Calculations on bcc Li (ε_biax = -1.5% in the (111) plane) with GGA-PBE yield a resistivity times mean free path, ρλ (in the basal plane) of 9.242 10⁻¹⁶ Ω m² and a resistivity times mean free path, ρλ (along c) of 9.352 10⁻¹⁶ Ω m².
With GGA-PBEsol, we obtain for rock-salt ScAs in Fm-3m (+2.4% biaxial strain in the (001) plane, other dimensions held) (remark: without LO-TO splitting) a top optical phonon of 248 cm⁻¹.
Calculations on BeZnS2 in No. 115 (-1.2% [100] uniaxial strain) with PET-OMAD-S (machine-learned potential) yield a volume of 16.5 Å³ per atom.
With r2SCAN+SOC, we obtain for GaSb (at p = 1 GPa) a volume of 28.3 Å³ per atom.
Calculations on fluorite-type LaH2 in Fm-3m (+0.5% biaxial strain in the (001) plane) with r²SCAN yield a resistivity at 300 K of 21.9 μΩ cm. In experiments on unstrained LaH2 (Fm-3m), the resistivity is 30 μΩ cm (295 K).
With GGA-PBEsol, we obtain for AlPSe4 in No. 82 a density of 4.068 g/cm³, a mean distance to the nearest neighbour of 2.260 Å, a lattice constant a of 5.782 Å, a lattice constant c of 9.130 Å and a mean distance from the Se site to its first shell of neighbours of 2.229 Å.
With GGA-PBEsol, we obtain for InTe in Fm-3m (-1% biaxial strain in the (111) plane) a density of states within about 0.2 eV of the Fermi level of 0.445 states/eV per atom, a mean Fermi velocity of 10.38 10⁵ m/s, a Drude plasma energy (mean over directions) of 6.909 eV, a Drude plasma energy (in the basal plane) of 6.869 eV, a Drude plasma energy (along c) of 6.989 eV and a resistivity times mean free path, ρλ (mean over directions) of 11.60 10⁻¹⁶ Ω m².
With GGA-PBE, we obtain for CaLi in Pm-3m an elastic Debye temperature of 279.0 K.
Calculations on zinc-blende BP in F-43m with HSE06@PBE yield a computed band gap of 1.97 eV. Experiment gives it a band gap of 2.0 eV (300 K).
With GGA-PBEsol, we obtain for zincblende ZnS (ε_biax = +0.8% in the (001) plane) a bulk modulus of 78 GPa. When unstrained ZnS (zincblende, F-43m) is measured, the bulk modulus is 77.6 GPa.
Calculations on w-BN in No. 186 (ε_biax = -1.6% in the (11-20) plane) with GGA-PBE yield a computed band gap of 5.19 eV. Measurements on unstrained BN (hexagonal, P63/mmc) find a band gap of 6.4 eV (approximate).
With SevenNet-l3i5 (machine-learned potential), we obtain for Hf2TiNbN4 in No. 119 an elastic constant C44 of 76.35 GPa, a Poisson's ratio (Hill average) of 0.330, a longitudinal speed of sound in a polycrystal of 6.271 km/s, a transverse speed of sound in a polycrystal of 3.162 km/s and an elastic Debye temperature of 473.4 K.